Simulation summary

r2SCAN+U+rVV10 predicts that SnV2Br6 (C2/m) has a net magnetization of 0.0 Bohr magnetons per atom.

r2SCAN with HSE06 band edges gives a hydrogen interstitial defect in pseudowollastonite-type strontium metasilicate a transition level (-/+) above E_v of 4.26 eV and a transition level (-/+) below E_c of 2.16 eV.

HSE06 predicts that a substitutional aluminum impurity at the zinc site in ordered ZnSn0.5Si0.5As2 (I-4) (Wyckoff position 2a (0, 0, 0)) has a donor level (0/+) above E_v of 1.36 eV and a donor level (0/+) below E_c of 0.00 eV.

r2SCAN predicts that the (001) surface of SrRuIrAs2 (I-4m2) (ending in half a plane of Sr over As) has an E_surf of 0.7 J m-2.

r2SCAN with HSE06 band edges predicts that a substitutional neodymium impurity at the calcium site in CaAg2O4 (calcium silver oxide) (I41/a) (remark: further charges may be stable) has a number of unpaired spins in the +1 charge state (4f electrons not counted) of 0.00 and a number of unpaired spins in the 0 charge state (4f electrons not counted) of 1.

r2SCAN predicts that monoclinic strontium zinc tungstate has an average volume per atom of 12 A^3/atom. Experimentally, it has a volume of 12.52 Å³/atom (diffraction).

r2SCAN+rVV10 gives the Ba-Pd-Pt compound Ba4PdPt (C2/m) a calculated E_gap of 0.0 eV.

r2SCAN predicts that the neutral barium vacancy in Ba4Ru3O10 (barium ruthenium oxide) (Cmce) (8f (0, 0.04, 0.36), under barium-rich growth conditions) has a formation energy of 5.7 eV.

HSE06 predicts that Mg on Al's site next to a vacancy of Al in rhombohedral LaAlO3 (R-3c) has a μ_spin(q = -2) of 0 μB and a μ_spin(q = -4) of 0 μB.

r2SCAN+rVV10 predicts that a (100)-oriented potassium cadmium trichloride surface (Pnma) (Cl-terminated, with K beneath, from the bulk band edges) has an ionisation energy of 7.6 eV.

r2SCAN+rVV10 with HSE06 band edges gives a substitutional tin impurity at the bismuth site in skippenite (Bi2TeSe2) (R-3m) (remark: further charges may be stable) a zero-phonon line (ZPL) for electron capture at q = 0 of 0.72 eV, a structural relaxation energy after a defect of charge 0 captures an electron of 0.23 eV, a mean phonon energy E_ph for capture of an electron by the 0 charge state of 15 meV, a Huang–Rhys factor (lower bound) for electron capture in the 0 charge state of 14.6, a classical CC-diagram barrier to nonradiative electron trapping by a defect of charge 0 of 0.27 eV and an emission peak energy for radiative electron capture in charge state 0 of 0.49 eV.

r2SCAN+rVV10 gives Sr2CdI6 (P-31m) a ΔH_f of -1.5 eV per atom.

r2SCAN predicts that a (001) slab of SrIrO4 (strontium iridium oxide) (C2/c) (O-terminated, with O and SrIr beneath) has an outward shift δz of outer O atoms with respect to mid-slab of 0.37 Å.

r2SCAN+rVV10 gives a (101)-oriented CsAl(NH2)4 surface (P4/n) (terminated by H (out of 3 H), with 2 H (out of NH2), N, N (out of NH2), 2 H (out of 3 H) and H beneath, from the bulk band edges) an ionisation energy of 4.6 eV.

r2SCAN predicts that a (010) slab of bridgmanite (magnesium metasilicate) (Pnma) (O-terminated, with Si beneath and, on the other side, MgO-terminated, with O beneath) has a surface energy γ̄ (mean of top and bottom surfaces) of 1.54 J m-2, a height of occupied surface states above the valence-band maximum (VBM) of 0.30 eV, an energy of the lowest unoccupied surface state below the CBM of 2.26 eV and a mean direction-averaged surface stress (tensile positive) of -1.8 N/m.

HSE06 predicts that a hydrogen interstitial defect in Cu6SnWSe8 (copper tin tungsten selenide) (F-43m) has a transition level (-/+) above E_v of 0.90 eV and a transition level (-/+) below E_c of 0.15 eV.